First-principles data

PBE+D3(BJ) gives WMoS3Te [P3m1] (+0.8% biaxial strain in the (0001) plane) a volume of 19.2 Å³/atom.

AM05+U gives GdYN2 [P-6m2] (at 15 GPa) a volume of 15.7 Å³/atom.

SevenNet-0 (machine-learned potential) gives NbOSe [Cmmm, #65] a volume of 16.9 Å³/atom.

GGA-PBEsol predicts that CdCoO2 [P-4m2, #115] (+1% axial strain in the [110] direction) has a volume of 13.4 Å³/atom.

GGA-PBE gives alpha-NiS [P63/mmc] a volume of 13.4 Å³/atom. As measured, it has a volume of 13.60 Å³/atom (diffraction).

DFT-LDA predicts that CrTaNbC3 [I4mm, #107] has a volume of 10.1 Å³/atom.

r2SCAN+rVV10 gives InB2N2P [Amm2, #38] a volume of 13.8 Å³/atom.

PET-OMat-S (machine-learned potential) gives Re3C [Cmcm, #63] (under 6 GPa) a volume of 12.3 Å³/atom.

MACE-MPA-0 (machine-learned potential) gives Ta2VC3 [P-3m1, #164] (-1.6% axial strain in the [0001] direction) a volume of 10.4 Å³/atom.

MACE-MPA-0 (machine-learned potential) gives ordered Sn0.5Si0.5O2 [Fmmm, #69] a volume of 23.3 Å³/atom.

PET-OMAD-S (machine-learned potential) predicts that Mo3Sb2 [R-3m] (at 6 GPa) has a volume of 18.3 Å³/atom.

MACE-MPA-0 (machine-learned potential) gives Mg3Cd2Zn3O8 [P3m1, #156] a volume of 13.4 Å³/atom.

AM05 predicts that LiCaP [P-62m] has a volume of 19.0 Å³/atom.

r2SCAN meta-GGA gives rock-salt SnS [Fm-3m] a volume of 24.5 Å³/atom. As measured, it has a volume of 24.39 Å³/atom (diffraction).

GGA-PBE predicts that TaNb2VO10 [Amm2, #38] has a volume of 16.7 Å³/atom.

PBE+U predicts that Li4Ti5V3O16 [Cm, #8] has a volume of 10.6 Å³/atom.